Computed values

Crystal  Symmetry  Theory  Remark  Atomic volume [Å3/atom]  experiment
Hf5BN4  I4/m  GGA-PBEsol  -  11.8  -
BaPt2In  R-3m  GGA-PBEsol  -  25.2  -
triclinic Y2Mg3Si2  P-1  SevenNet-l3i5 (machine-learned potential)  -  22.1  -
orthorhombic Pd2In  Pnma  PET-MAD-S 1.6 (machine-learned potential)  -  16.6  -
trigonal RbIrPoO6  P312  GGA-PBEsol  -  17.8  -
trigonal YbAl2Ge2  P-3m1  PET-OMat-S (machine-learned potential)  doubtful: it relaxed to a cell whose proportions differ from the given one's by over 8%  20.6  volume 21.38 Å³/atom (293 K, diffraction)
CsLiGeF6  C2  r²SCAN  -  16.6  -
tetragonal Ta2Mo  P4/nmm  SevenNet-l3i5 (machine-learned potential)  -  17.4  -